Q: What does MACE-MPA-0+D3(BJ) (machine-learned potential) give for CCl2La2 (P-3m1, No. 164)?
A: The shear modulus (Hill average) is 15.24 GPa, the Young's modulus (Hill average) is 39.61 GPa, the elastic constant C11 is 70.20 GPa, the elastic constant C12 is 41.10 GPa, the elastic constant C13 is 16.73 GPa and the elastic constant C33 is 36.35 GPa.

Q: What does PET-OMat-S (machine-learned potential) give for CoFe3Mn (I4mm, No. 107)?
A: The volume is 11 Å³/atom.

Task: estimate the vdW-DF3-opt2 result for CuFOSr (P4/nmm, No. 129).
Answer: calculated band gap 0.0 eV

Task: estimate the rev-vdW-DF2 result for GaBNSb (P3m1).
Answer: formation energy 0.1 eV/atom

Task: estimate the PBEsol result for Au3CuIn3Ni3 (P3m1, No. 156).
Answer: formation energy -0.1 eV/atom

Task: estimate the HSE06 result for Ag3Au2Ni4 (C2/m, No. 12) (remark: doubtful).
Answer: formation energy 0.0 eV/atom

Task: estimate the rev-vdW-DF2 result for AuHf3N (Pm-3m, No. 221) ((110) biaxial strain, ε = +2%).
Answer: density of states within about 0.2 eV of the Fermi level 0.568 states/eV per atom

Q: What does BLYP give for Hg3Se5TeZn3 (C2/m, No. 12) (remark: doubtful: it includes the strain energy of another functional's geometry)?
A: The formation energy is -0.2 eV/atom.

Q: What does r²SCAN give for BeFeSi (I4mm)?
A: The mean electron effective mass is 1.38 m_e.

Q: What does MACE-MPA-0 (machine-learned potential) give for As2La2O2PdZn (P-4m2, No. 115) (remark: without LO-TO splitting)?
A: The highest zone-center phonon frequency is 398 cm-1.

Task: estimate the HSE06 result for CuInO4Sb (Imma, No. 74) (remark: doubtful: it includes the strain energy of another functional's geometry).
Answer: formation energy -1.1 eV/atom

Q: What does PBEsol give for MoTa6W5 (Immm, No. 71) (remark: without LO-TO splitting)?
A: The highest zone-center phonon frequency is 223 cm-1.

Q: What does HSE06+D3(BJ) give for C12H14Ru (P2_12_12_1, No. 19) (external pressure of 1.5 GPa)?
A: The volume is 8 Å³/atom.
In the lab, C12H14Ru (P212121) at ambient pressure shows a volume of 8.68 Å³/atom (100 K, diffraction).

Q: What does GW (G0W0 from r2SCAN) give for C2H12F6N6Ti (C2/m, No. 12)?
A: The calculated band gap is 7.1 eV.

Task: estimate the HSE06 result for CNbTi (P3m1, No. 156) (P3m1 configuration, 50% heteroatomic pairs).
Answer: calculated band gap 0.0 eV

Q: What does HSE06 give for MgPbSnTe3 (P3m1) (-3% uniaxial strain along [0001])?
A: The calculated band gap is 0.5 eV.

Q: What does PBEsol give for Co2GeRuSi2 (Amm2, No. 38)?
A: The density is 8.256 g/cm³, the mean distance to the nearest neighbour is 2.437 Å, the lattice constant a is 2.857 Å, the lattice constant b is 4.039 Å, the lattice constant c is 12.12 Å and the mean distance from the Ru site to its 14 nearest neighbours is 2.648 Å.

Q: What does MS0 give for chalcopyrite AgAlSe2 (I-42d)?
A: The volume is 25 Å³/atom.
Experiment gives AgAlSe2 (I-42d) a volume of 23.83 Å³/atom (diffraction).

Task: estimate the HSE06+D3 result for SSc4SeTe4 (Pm, No. 6).
Answer: density 4.708 g/cm³, mean distance to the nearest neighbour 2.700 Å, lattice constant a 6.955 Å, lattice constant b 4.026 Å, lattice constant c 10.26 Å and β of the conventional cell 100.5 °

Q: What does r²SCAN give for AlGaHf6 (P-6m2, No. 187)?
A: The volume is 20 Å³/atom.

Task: estimate the PBEsol result for Au6InSc8Zn (C2/m, No. 12).
Answer: formation energy -0.7 eV/atom

Task: estimate the rev-vdW-DF2 result for AsFO (P2_1, No. 4) ((010) biaxial strain, ε = -0.5%).
Answer: lattice constant a 3.982 Å, lattice constant b 4.420 Å, lattice constant c 5.605 Å, density 3.720 g/cm³, mean distance to the nearest neighbour 1.815 Å and shortest distance from F to its first shell of neighbours 1.826 Å

Task: estimate the PBEsol result for AlGaN2 (P3m1, No. 156) (uniaxially strained by +2.4% along [0001], zero transverse strain).
Answer: static dielectric constant 10

Task: estimate the rev-vdW-DF2 result for PtSeTe (P3m1, No. 156).
Answer: volume 23 Å³/atom

Task: estimate the r²SCAN result for As4BaO16SrZr2 (C2/m, No. 12).
Answer: lattice constant a 17.39 Å, lattice constant b 5.611 Å, lattice constant c 8.538 Å, density 4.287 g/cm³, mean distance to the nearest neighbour 1.800 Å and β of the conventional cell 116.4 °

Task: estimate the PBEsol result for AuCr3 (Pm-3n, No. 223) (at the lattice parameters of V3Au).
Answer: density of states within about 0.2 eV of the Fermi level 1.298 states/eV per atom and largest spin moment on one atom 0.000 μB

Task: estimate the r²SCAN result for Al3NAs2 (P3m1).
Answer: formation energy -0.6 eV/atom

Q: What does r²SCAN give for Au3Fe2Ir4 (C2/m, No. 12) (remark: doubtful: it includes the strain energy of another functional's geometry)?
A: The formation energy is 0.2 eV/atom.

Q: What does r²SCAN give for Pt3Ni3Ge4 (Cm) (at 10 GPa)?
A: The volume is 14 Å³/atom.

Task: estimate the RPA@r2SCAN result for AsNiZn (F-43m, No. 216) (remark: doubtful: it includes the strain energy of another functional's geometry).
Answer: formation energy -0.2 eV/atom

Q: What does r2SCAN+rVV10 give for AgBiTe2 (silver bismuth telluride) (R3m, No. 160)?
A: The formation energy is 0.0 eV/atom.

Task: estimate the HSEsol result for C7H7N5O2S (P-1, No. 2) (external pressure of 1.5 GPa).
Answer: calculated smallest direct gap 4.744 eV